{"compound": "Cd4ZnSTe4", "space_group": "Imm2, no. 44", "method": "PBEsol", "ΔHf [eV per atom]": -0.41}
{"compound": "KPF6 (potassium hexafluorophosphate)", "space_group": "R-3, no. 148", "system": "(11-20)-oriented surface, 7.3 Å thick layer", "method": "r2SCAN", "electron affinity (EA) [eV]": 1.15}
{"compound": "Cd4MnSe4Te", "space_group": "I-4, no. 82", "system": "neutral Te on the Se site, 30-atom supercell, referenced to the pure elements", "method": "PBEsol", "defect formation enthalpy ΔHf [eV]": 0.50}
{"compound": "NiHfAs2", "space_group": "P4/nmm, no. 129", "system": "(100)-oriented surface, 5.7 Å thick layer", "method": "HSE06", "E_vac − EF [eV]": 4.60}
{"compound": "LaGe (lanthanum monogermanide)", "space_group": "Cmcm, no. 63", "system": "(100)-oriented surface, 4.5 Å thick layer", "method": "PBEsol", "E_vac − EF [eV]": 2.99}
{"compound": "AlSCl", "system": "neutral Cl on the S site in a sheet, periodic cell with 36 atoms", "method": "r2SCAN", "vertical height h between the lowest and highest atoms [Å]": 3.209, "average outward movement of the atoms coordinating the defect site [Å]": 0.253, "largest displacement of a host atom [Å]": 0.255}
{"compound": "Mg2PdO4", "space_group": "Imma, no. 74", "method": "r²SCAN+D3(BJ)", "calculated maximum gap around the Fermi energy [eV]": 1.067, "calculated gap between the highest occupied and lowest unoccupied levels [eV]": 1.067}
{"compound": "Sn4Sb3AsS2Te8", "space_group": "Cm, no. 8", "method": "rev-vdW-DF2", "formation energy referenced to the P-3m1 phases of Sn2Sb2STe4 and Sn2As2STe4 [meV atom⁻¹]": 2.714}
{"compound": "CoAl7", "space_group": "P2/m, no. 10", "system": "Ga incorporated on the Al sublattice (site 2 of 5), substituted fraction x = 1/28", "method": "r2SCAN", "density of states within about 0.4 eV of the Fermi energy [states/eV per atom]": 0.426}
{"compound": "GaAlB2P4", "space_group": "Cm, no. 8", "system": "neutral P vacancy (site 3 of 4), 32-atom supercell, referenced to the pure elements", "method": "r²SCAN+D3(BJ)", "defect formation enthalpy ΔHf [eV]": 4.35}
{"compound": "ZnMoO4", "space_group": "P2/c", "system": "Hg substituting for Zn, 1 in 4", "method": "PBE0-1/3", "remark": "doubtful: it relaxed to a cell whose proportions differ from the given one's by over 8%", "calculated maximum gap around the Fermi energy [eV]": 4.886, "calculated gap between the highest occupied and lowest unoccupied levels [eV]": 4.886, "observed": "ZnMoO4 (P2/c): optical gap 3.17 eV (at an unstated temperature, by optical absorption, on a powder of microcrystals)"}
{"compound": "BaSrW2O8", "space_group": "I-4m2, no. 119", "method": "r²SCAN+rVV10", "calculated electronic band gap [eV]": 5.09}
{"compound": "SrPd2Si2", "space_group": "I4/mmm", "method": "r²SCAN-L", "density of states within about 0.2 eV of the Fermi energy [states/eV per atom]": 0.572}
{"compound": "Y8C2SeS3", "space_group": "C2/m, no. 12", "method": "OFR2", "remark": "doubtful: it includes the strain energy of another functional's geometry", "formation energy referenced to the Cmmm phases of Y4CS2 and Y4CSe2 [meV atom⁻¹]": 3.399}
{"compound": "Nb2TiSiC4", "space_group": "P3m1", "system": "Bi substituting for Nb (site 2 of 2), 1 in 8", "method": "r2SCAN", "unit-cell edge length a [Å]": 3.337, "lattice parameter c [Å]": 10.95, "average distance from the impurity site to the 4 nearest atoms [Å]": 2.423, "change in cell volume per atom [%]": 2.095}
{"compound": "K4CuAgSb2", "space_group": "C2/m, no. 12", "method": "SOGGA", "K0 [GPa]": 20}
{"compound": "CaCdPH", "space_group": "P63mc, no. 186", "system": "(11-20)-oriented surface, 4.2 Å thick layer", "method": "HISS", "ionisation energy [eV]": 5.28}
{"compound": "UPt", "space_group": "R-3m, no. 166", "system": "(11-20)-oriented surface, 8.5 Å thick layer", "method": "HSE06", "magnetization M [Bohr magnetons per atom]": 1.20}
{"compound": "tetragonal strontium titanate", "system": "Mo incorporated on the Ti sublattice, substituted fraction x = 1/8", "method": "PBEsol", "remark": "doubtful", "total spin magnetic moment of the cell [μB]": 0.430, "max. atomic spin moment ms [μB]": 0.176}
{"compound": "L12 TaRh3", "system": "(111)-oriented surface, 11.1 Å thick layer", "method": "PBEsol", "surface energy [J/m²]": 2.76}
{"compound": "RuCoNi2", "space_group": "P-6m2", "system": "(11-20) surface, 7.6 Å film", "method": "BEEF-vdW", "density of states within about 0.2 eV of the Fermi energy [states/eV per atom]": 1.555, "spin polarization around the Fermi energy [%]": -35.99, "max. atomic spin moment ms [μB]": 1.913}
{"compound": "YbMgGe", "space_group": "Pnma, no. 62", "system": "(100)-oriented surface, 3.6 Å thick layer", "method": "r2SCAN", "mean nearest-neighbour distance [Å]": 2.769, "geometric slab thickness excluding atomic radii [Å]": 2.664, "smallest interatomic separation [Å]": 2.699}
{"compound": "V5Si", "space_group": "Cmmm, no. 65", "system": "(100)-oriented surface, 6.1 Å thick layer", "method": "r2SCAN", "mean nearest-neighbour distance [Å]": 2.491, "geometric slab thickness excluding atomic radii [Å]": 4.115, "smallest interatomic separation [Å]": 2.460}
{"compound": "GeSi11C2", "space_group": "R3m", "system": "P substituting for C (site 1 of 2), 1 in 6", "method": "BEEF-vdW", "density of states within about 0.4 eV of the Fermi energy [states/eV per atom]": 0.112}
{"compound": "Zr4RhCu3", "space_group": "R-3m", "system": "Au substituting for Rh, 1 in 4", "method": "optB88-vdW", "remark": "doubtful: it includes the strain energy of another functional's geometry", "substitution energy [eV]": 0.94}
{"compound": "ZrWC2", "space_group": "P3", "system": "Hf substituting for Zr (6-fold site), 1 in 9", "method": "PET-OMat-S (machine-learned potential)", "substitution energy [eV]": -0.13}
{"compound": "In2Ga3P3S3", "space_group": "Pmm2, no. 25", "method": "TASK", "calculated electronic band gap [eV]": 2.31}
{"compound": "AuZnGe", "space_group": "F-43m", "system": "Hg substituting for Au, 1 in 8", "method": "r2SCAN", "remark": "doubtful", "substitution energy [eV]": 0.94}
{"compound": "NbRu", "space_group": "P4/mmm", "method": "MACE-MPA-0 (machine-learned potential)", "atomic volume [Å3/atom]": 16.0, "observed": "volume 15.88 Å³/atom (diffraction)"}
{"compound": "NbCo2B2", "space_group": "Cmc21, no. 36", "method": "BLYP", "density of states within about 0.2 eV of the Fermi energy [states/eV per atom]": 0.739}
{"compound": "TiW2Mn", "space_group": "P4/nmm", "system": "(100) surface, 8.6 Å film", "method": "r2SCAN", "mean nearest-neighbour distance [Å]": 2.529, "geometric slab thickness excluding atomic radii [Å]": 6.610, "smallest interatomic separation [Å]": 2.405}
{"compound": "Ga4BNP4", "space_group": "Cm, no. 8", "system": "(010)-oriented surface, 7.2 Å thick layer", "method": "PBEsol", "ionisation energy [eV]": 5.19}